{"compound": "RbKLuF5", "space_group": "C2/m, No. 12", "method": "r2SCAN+rVV10", "E_form [eV per atom]": -3.74}
{"compound": "NaBa2Tl9", "space_group": "P4/mmm, No. 123", "system": "wavelength: 633, thickness: 10", "method": "PBEsol, from the optical spectrum", "free-carrier plasma energy [eV]": 4.81}
{"compound": "Sc6WO12", "space_group": "R-3, No. 148", "experimental value": "formation enthalpy = -6577.2 kJ/mol", "method": "r²SCAN", "E_form [eV per atom]": -3.56}
{"compound": "Ba2ThMn2As4", "space_group": "C2/m, No. 12", "method": "r²SCAN", "average volume per atom [Å³/atom]": 27.5}
{"compound": "Sr2SeS", "space_group": "R-3m, No. 166", "method": "HSE", "average volume per atom [Å³/atom]": 29.1}
{"compound": "skutterudite LaRu4P12", "experimental value": "bulk modulus = 172 GPa (powder, high-pressure synchrotron XRD)", "method": "PBEsol, Reuss's bound at 300 K", "Reuss-averaged bulk modulus at 300 K (PBEsol) [GPa]": 173.2}
{"compound": "Ca2PoI2", "space_group": "R-3m", "method": "HSE06+D3", "average volume per atom [Å³/atom]": 36.1}
{"compound": "LiZr2Te3", "space_group": "R3m, No. 160", "method": "HSE", "calculated band gap [eV]": 0.00}